Simulation summary

Formula & Space group & experiment & Theory & Volume [Å³/atom] \\
\hline
ZrPt2S2Te4 & P3m1 & - & BEEF-vdW & 26.2 \\
BaCa2SeO6 & R-3 & - & optB88-vdW & 14.8 \\
In$_4$Ag$_2$Sc & P4/mmm & - & r²SCAN & 22.0 \\
Ru$_2$ScP$_2$ & I4/mmm & - & r2SCAN-L & 14.8 \\
CuAu-ordered copper aluminum disulfide & - & CuAlS2 (I-42d): volume 18.38 Å³/atom (diffraction) & r²SCAN & 18.3 \\
Zn$_4$HgCdS$_6$ & P3m1 & - & PET-OMat-S+D3(BJ) (machine-learned potential) & 21.4 \\
B$_2$PAs & I$\bar{4}$2d & - & r2SCAN+D3(BJ) & 12.5 \\
GeSi$_4$C & Cm & - & r²SCAN & 17.1 \\
SnGeO$_3$ & R3 & - & rVV10 & 15.5 \\
MoNbSi & Ima2 & - & GGA-PBEsol & 15.1 \\
Si$_5$Ge & P2$_1$ & - & PET-OMat-S (machine-learned potential) & 18.8 \\
silver gallium telluride & I$\bar{4}$2d & volume 29.51 Å³/atom (diffraction) & HISS & 30.4 \\
Au3Ni & P63/mmc & - & r2SCAN+rVV10 & 15.6 \\
LaAgSb & P-6m2 & - & BEEF-vdW & 27.8 \\
Au$_2$Ca & Imma & volume 21.88 Å³/atom (diffraction) & r²SCAN & 22.4 \\
ordered Sn$_{0.125}$Si$_{0.875}$ & R3 & - & GGA-PBEsol & 19.3 \\